Calculated properties

crystal  space group  system  functional  theoretical band gap [eV]  lab value
Pd7PbP2  I4/mmm, tetragonal  -  PBEsol  0.00  -
Cu6SnO8  Fm-3m  at 1.5 GPa  MGGAC  0.00  -
LaSiO  R-3m  -  HSE06  0.97  -
Sr4Bi2O  I4mm, tetragonal  -  r2SCAN0  2.39  -
MnCo  Pm-3m, cubic  +4.5% uniaxial strain along [001]  GW (G0W0@PBEsol)  0.00  -
MgCdTe2  P1, triclinic  Cm order with 58% unlike pairs  HSE06  2.32  -
NiZrO3  R-3, rhombohedral  on the lattice of NiTiO3  PBEsol+DMFT  3.85  -
Hf2Pt3Cu3  Pmmm, orthorhombic  at 6 GPa  HSE06  0.00  -
Sn3S2Se2Te2  P3m1, trigonal  P3m1 order with 0% unlike pairs  HSE06+D3(BJ)  0.00  -
CsLaSn2O6  P4/mmm  -1% uniaxial strain along [001]  r²SCAN  1.80  -
Li2ZnSnS4  Pc  -  WC  2.18  band gap = 2.87 eV (powder, diffuse reflectance)
Sr2Au6Pb  Fm-3m  -  HSE06  0.00  -